Simulation summary

Q: What does r2SCAN+U+rVV10 give for CuNiF$_6$ [R$\bar{3}$, #148]?
A: The largest atomic magnetic moment is 2.17 μB and the net magnetization is 0.13 T.

Q: What does DFT-r2SCAN give for Co$_4$Sc$_3$Cr$_2$V$_3$O$_{16}$ [P2$_1$, #4]?
A: The largest atomic magnetic moment is 2.41 μB, the net magnetization is 0.00 T and the energetic preference for ferromagnetism over the lowest-lying alternative ordering is -81 meV per magnetic atom.

Task: estimate the DFT-r2SCAN result for Li$_7$SrCo$_{10}$Al$_{12}$ [Amm2, #38] (remark: the magnetic order is undecided).
Answer: largest atomic magnetic moment 0.90 μB, net magnetization 0.07 T and spin polarization ratio at the Fermi energy (absolute value) 7 %

Task: estimate the r2SCAN+U+rVV10 result for NaCaPbBiMn6O16 [Pm] (remark: the magnetic order is undecided).
Answer: largest atomic magnetic moment 2.62 μB, net magnetization 0.68 T and energetic preference for ferromagnetism over the lowest-lying alternative ordering 0.0 meV per magnetic atom

Q: What does DFT-r2SCAN give for Ca$_3$ZnC [Pm$\bar{3}$m, #221]?
A: The largest atomic magnetic moment is 0.27 μB, the net magnetization is 0.13 T and the spin polarization ratio at the Fermi energy (absolute value) is 4 %.

Task: estimate the DFT-r2SCAN result for WCo2Rh [Cmcm].
Answer: largest atomic magnetic moment 1.32 μB, net magnetization 0.00 T, spin polarization ratio at the Fermi energy (absolute value) 0.00 % and energetic preference for ferromagnetism over the lowest-lying alternative ordering -21 meV per magnetic atom

Q: What does r2SCAN+U give for LaCu$_3$Fe$_4$O$_{12}$ [Im$\bar{3}$, #204]?
A: The largest atomic magnetic moment is 3.92 μB, the net magnetization is 0.00 T and the energetic preference for ferromagnetism over the lowest-lying alternative ordering is -187 meV per magnetic atom.
Experiment gives LaCu3Fe4O12 (Im-3) an ordered moment of 4.03 μB (for Fe, 50 K, neutron powder diffraction).

Task: estimate the DFT-r2SCAN result for Nb15MnC16 (niobium manganese carbide) [No. 229] (remark: the magnetic order is undecided).
Answer: largest atomic magnetic moment 3.18 μB, net magnetization 0.00 T, spin polarization ratio at the Fermi energy (absolute value) 0.00 % and energetic preference for ferromagnetism over the lowest-lying alternative ordering -1 meV per magnetic atom